Crystal, Space group, Case, Theory, Remark, Result, experimental value
trigonal ordered Na0.5Li0.5TaS2, "P-3m1, No. 164", "neutral Li antisite on the Na site, 72-atom cell", hybrid DFT (HSE06), -, calculated widest gap near the Fermi level 1.070 eV; calculated gap between filled and empty levels 1.070 eV, -
monoclinic La4N2O3(010), "C2/m, No. 12", 3.7 Å film, DFT (LDA), -, ionization potential 3.1 eV, -
MgAg2I4, I-42m, -, DFT (PBEsol), -, static permittivity 6, -
TaRh2, Cmcm, "(001) surface, 5.8 Å film", DFT (LDA), -, density of states within about 0.2 eV of the Fermi level 0.887 states/eV per atom, -
tetragonal Rb2TiBr2Cl4, "I4/mmm, No. 139", -, TASK, doubtful, hole mass (harmonic mean over directions) 1.735 m_e, -
orthorhombic ZrMoGe(001), "Pnma, No. 62", 12.4 Å film, hybrid DFT (HSE06), -, work function 4.2 eV, -
monoclinic Ba2Mg3Pt2(110), "C2/m, No. 12", 12.0 Å film, DFT (PBEsol), -, work function 2.5 eV, -
orthorhombic strontium stannate, "Pnma, No. 62", "P dopant on an O site (5-fold site), 1 in 24", DFT (r2SCAN), -, substitution energy 7.3 eV, -
Hf5NbRu6, Immm, -, BEEF-vdW, -, density of states within about 0.4 eV of the Fermi level 0.524 states/eV per atom, -
rhombohedral CdIn2SnO6, "R3, No. 146", "neutral Cd antisite on the In site (site 2 of 2), 30-atom cell, from the pure elements", hybrid DFT (HSE06), doubtful: it includes the strain energy of another functional's geometry, defect formation energy 3.8 eV, -
tetragonal LaCu2GaSn, "P4/nmm, No. 129", -, DFT (PBEsol), doubtful, density of states within about 0.2 eV of the Fermi level 0.443 states/eV per atom, -
tetragonal ordered HgSe0.5Te0.5(110), "I-42d, No. 122", 9.0 Å film, DFT (PBEsol), -, ionization potential 5.1 eV, -
orthorhombic Co5Ag3(100), "Imm2, No. 44", 3.9 Å film, DFT (r2SCAN), -, work function 4.1 eV, -
monoclinic Y2LuScO6(001), "P21/c, No. 14", 8.6 Å film, hybrid DFT (HSE06), -, surface energy 1.3 J/m², -
tetragonal CaRuCoSi2, "I-4m2, No. 119", -, DFT (r2SCAN), -, energy of formation -0.7 eV per atom, -
hexagonal RuIr(11-20), "P-6m2, No. 187", 5.4 Å film, DFT (r2SCAN), -, mean distance to the nearest neighbour 2.521 Å; distance between the film's outermost nuclei 3.855 Å; shortest distance between two atoms 2.434 Å, -
Co2Te2ClBr, Pmm2, "sheet, 1 layer", r²SCAN+rVV10, -, calculated band gap 0.0 eV, -
trigonal Y9In3N2, "P-3m1, No. 164", -, DFT (r2SCAN), -, lattice constant a 6.841 Å; lattice constant c 8.396 Å, -
trigonal PdNi5(10-10), "P-3m1, No. 164", 11.0 Å film, r²SCAN+rVV10, doubtful: it includes the strain energy of another functional's geometry, surface energy 2.3 J/m², -
TiW4, I4/m, "(110) surface, 14.9 Å film", DFT (PBEsol), -, surface energy 4.1 J/m², -
trigonal Ba3YHf2O9, "P-3m1, No. 164", -, hybrid DFT (HSE06), -, elastic constant C44 91.67 GPa; Poisson's ratio (Hill average) 0.265, -
monoclinic Li8Pb3, "C2/m, No. 12", -, SevenNet-0 (machine-learned potential), -, volume 19 Å³ per atom, Li8Pb3 (R-3m): volume 19.03 Å³/atom (diffraction)
tetragonal ordered GaP0.5Sb0.5(110), "I-42d, No. 122", 16.3 Å film, mTASK, -, calculated smallest direct gap 1.932 eV, -
B2 SmTl, -, "neutral vacant Tl site, 32-atom cell, Sm-rich", DFT (r2SCAN), -, defect formation energy 0.4 eV, -